Calculated properties

Within HSE06+D3, C6H4S4 in P-1 is found to have a length of lattice vector a of 8.057 Å, a b-axis lattice constant of 8.406 Å, a unit-cell parameter c of 12.84 Å, a mass density of 1.622 g cm⁻³, an average nearest-neighbor distance ⟨dNN⟩ of 1.305 Å and a minimum first-shell distance around S of 1.729 Å. As measured, it has a = 8.31, b = 12.78, c = 7.958 Å (100 K, X-ray diffraction, on the paper's own axes).
Na₂SiS₃ in #12 was studied in HSE06 hybrid DFT, where its mass density equals 2.064 g cm⁻³, its average nearest-neighbor distance ⟨dNN⟩ equals 2.355 Å, its length of lattice vector a equals 12.34 Å, its b-axis lattice constant equals 6.405 Å, its unit-cell parameter c equals 8.549 Å and its interaxial angle β in the conventional cell equals 125.8 degrees.
ZrAg₃S₄ in #215 was studied in PET-OMat-S (machine-learned potential), where its softest optical mode frequency at q = 0 (negative if unstable) equals 44.30 cm⁻¹.
Hf₄TaNbSe₆Te₆ in #1 was studied in HSE06 hybrid DFT, where its calculated energy gap equals 0.00 eV.